When the (11-20) surface of MgPbSnS3 (P3m1) (5.9 Å film) is calculated with DFT (LDA) (remark: doubtful: it includes the strain energy of another functional's geometry), the surface energy per unit area is 0.70 J m⁻².
We ran DFT (r2SCAN) on the V(Sb)⁰ defect (site 1 of 3) in Ga2Al6As5Sb3 (Cm, monoclinic) (48-atom supercell) (remark: doubtful) and found that its total spin moment per cell is 1 μ_B.
We ran DFT-PBEsol on a neutral Mn vacancy in MnFeCo2 (I-4m2) (32-atom cell, from the pure elements) (remark: doubtful: the cells may be in different spin or electronic states, so their differences needn't come from the stated change) and found that its formation energy is 3.52 eV.
When Y3CBi (P63/mmc, hexagonal) is calculated with hybrid DFT (HSE06), the calculated band gap is 0.00 eV.
When Y6Ag4AlGa (C2/m) is calculated with DFT (r2SCAN), the formation energy from the elements is -0.43 eV atom⁻¹.
When a (001) slab of ScGe2 (scandium digermanide) (Cmcm, orthorhombic) (7.6 Å thin film) is calculated with DFT (r2SCAN), the ⟨dNN⟩ is 2.611 Å, the film thickness (nucleus to nucleus) is 5.942 Å and the closest atom–atom distance is 2.482 Å.
We ran DFT-PBEsol on a (110) slab of CaLaPdAu (F-43m, cubic) (7.6 Å thin film) and found that its electron work function is 2.97 eV.
When a (100) slab of PbO2 (lead dioxide) (Pnnm, orthorhombic) (12.5 Å thin film) is calculated with hybrid DFT (HSE06), the calculated band gap is 0.88 eV. In experiments on bulk PbO2 (β, P42/mnm), the optical gap is 1.7 eV.
When a (100) slab of VSiSb (P4/nmm, tetragonal) (3.5 Å thin film) is calculated with r2SCAN+rVV10, the CBM depth below vacuum is 4.55 eV.
We ran MACE-MPA-0 (machine-learned potential) on In3Ga2As5 (C2, monoclinic) (remark: without LO-TO splitting) and found that its highest-frequency Γ mode without LO–TO splitting is 235 1/cm. Experiment gives In0.6Ga0.4As (alloy, F-43m) a highest zone-centre phonon of 255 cm⁻¹ (far-infrared reflectivity).
When the N(O) defect (3-fold site) in Na2Te2O7 (Imma, orthorhombic) (on 1 of 28 sublattice sites) is calculated with TASK, the total spin moment per cell is 1.002 μ_B and the largest atomic spin magnetic moment is 0.643 μ_B.
We ran r2SCAN+SOC on the V(C)⁰ defect (site 2 of 2) in HfNb2Ti3C6 (C2/m, monoclinic) (36-atom simulation cell, with respect to the elemental phases) (remark: doubtful: it includes the strain energy of another functional's geometry) and found that its formation energy is 0.80 eV.
When the Fe(Pd) defect (site 2 of 2) in Na2Pd3O4 (Immm, orthorhombic) (on 1 of 12 sublattice sites) is calculated with DFT-PBEsol (remark: doubtful), the total spin moment per cell is 3.999 μ_B and the largest atomic spin magnetic moment is 3.317 μ_B.
When Y2ScInN4 (Pmm2, orthorhombic) is calculated with DFT (r2SCAN), the formation energy from the elements is -1.47 eV atom⁻¹.
When the V(Hf)⁰ defect (next to 1 C and 5 N) in Hf5CN4 (I4/mmm, tetragonal) (50-atom supercell) is calculated with DFT (r2SCAN), the near-Fermi-level density of states (DOS, window half-width ≈ 0.4 eV) is 0.233 states/eV per atom.
When the C(N) defect (site 1 of 4) in GaAl4BN6 (P3, trigonal) (on 1 of 18 sublattice sites) is calculated with WC (remark: doubtful: it includes the strain energy of another functional's geometry), the substitution energy E_sub is 4.83 eV.
When LiZnCl3 (Cmc21, orthorhombic) is calculated with vdW-DF3-opt2, the CBM effective mass is 0.45 m_e.
When a neutral Se vacancy in SrCaSSe (R3m) (28-atom cell, from the pure elements) is calculated with DFT (LDA) (remark: doubtful: it includes the strain energy of another functional's geometry), the formation energy is 4.77 eV.
We ran DFT-PBEsol on the Ga(Cd) defect (site 3 of 3) in MgCd3Zn4O8 (Pm, monoclinic) (on 1 of 6 sublattice sites) and found that its calculated energy of the lowest unoccupied state relative to the highest occupied state is 0.000 eV.
When the O(Cl) defect (1-fold site) in PtTeCl2 (P21/m, monoclinic) (on 1 of 16 sublattice sites) is calculated with DFT (r2SCAN), the total spin moment per cell is 1 μ_B and the largest atomic spin magnetic moment is 0.268 μ_B.
When a neutral Rh-on-Y antisite in YScRhNi (F-43m) (32-atom cell) is calculated with DFT (r2SCAN), the average outward displacement of the defect's nearest neighbors is -0.030 Å and the max. displacement of host atoms is 0.256 Å.
When a (100) slab of CsK2AsO4 (I-42m, tetragonal) (6.4 Å thin film) is calculated with hybrid DFT (HSE06), the calculated band gap is 4.33 eV.
When Mg2STe (R3m, rhombohedral) is calculated with PET-MAD-S 1.6+D3(BJ) (machine-learned potential), the formation energy from the elements is -1.33 eV atom⁻¹.
We ran hybrid DFT (HSE06) on the Bi(Te) defect (site 2 of 2) in CaIn2Te4 (Cccm, orthorhombic) (on 1 of 16 sublattice sites) and found that its calculated largest energy gap near the Fermi level is 0.782 eV, its calculated energy of the lowest unoccupied state relative to the highest occupied state is 0.782 eV, its total spin moment per cell is 1 μ_B and its largest atomic spin magnetic moment is 0.358 μ_B.
We ran r2SCAN+rVV10 on the Co(Ni) defect in ZrNiB4 (Cmmm, orthorhombic) (on 1 of 4 sublattice sites) and found that its substitution energy E_sub is -0.25 eV.
When Ti2RhS4 (C2/m) is calculated with DFT-PBEsol, the lowest zone-center optical phonon frequency (negative if imaginary) is 150.2 1/cm.
When the Pd(Pt) defect (next to 1 Au and 11 Pt) in Pt8Au (I4/mmm, tetragonal) (on 1 of 24 sublattice sites) is calculated with BEEF-vdW (remark: doubtful: it includes the strain energy of another functional's geometry), the substitution energy E_sub is -0.10 eV.
We ran hybrid DFT (HSE06) on Hg2Zn3S2Te3 (Imm2) and found that its calculated smallest direct gap is 0.702 eV.
We ran DFT (LDA) on the Pb(In) defect (site 2 of 2) in In2GaP3 (R3, rhombohedral) (on 1 of 16 sublattice sites) (remark: doubtful: it includes the strain energy of another functional's geometry) and found that its substitution energy E_sub is 1.59 eV.
When the V(S)⁰ defect (site 6 of 10) in NbW4S10 (Cm, monoclinic) (30-atom supercell) is calculated with r2SCAN+D3(BJ), the average outward displacement of the defect's nearest neighbors is -0.025 Å and the max. displacement of host atoms is 0.130 Å.
We ran DFT-PBEsol on a (110) film of PtZnIn (thickness ≈ 11 Å, Ga substituted for the outermost In) and found that its ⟨dNN⟩ is 2.547 Å, its z_max − z_min of the atomic positions is 8.340 Å and its dNN between a substituted site and the rest of the film is 2.450 Å.
We ran DFT-PBEsol on a neutral Co vacancy in TaMnCo2 (Fm-3m) (32-atom cell) and found that its near-Fermi-level density of states (DOS, window half-width ≈ 0.4 eV) is 0.781 states/eV per atom, its spin polarisation near the Fermi level is 18.14 %, its total spin moment per cell is 42.85 μ_B and its largest atomic spin magnetic moment is 3.283 μ_B.